Simulation summary

According to HISS+SOC, an AuPSr(100) slab (space group I4_1md) (6.4 Å film) (remark: doubtful: this k-mesh is coarse for a metal) has an electron work function of 3.51 eV.
In the lab, H4N2Sr (I41/amd) shows a volume of 11.58 Å³/atom (diffraction). At the r²SCAN level, H4N2Sr (space group I4_1/amd) shows a volume of 11.7 A^3/atom.
According to HSE03, KScSeTe (space group R3m) has a calculated lowest direct band-gap energy E_dir of 2.195 eV and a hole effective mass (harmonic mean over directions) of 0.347 m_e.
According to SevenNet-l3i5 (machine-learned potential), Br substituting for O (3-fold site) in Pb3O4 (space group Pbam) (1 in 16) has a ΔE_sub of 1.26 eV.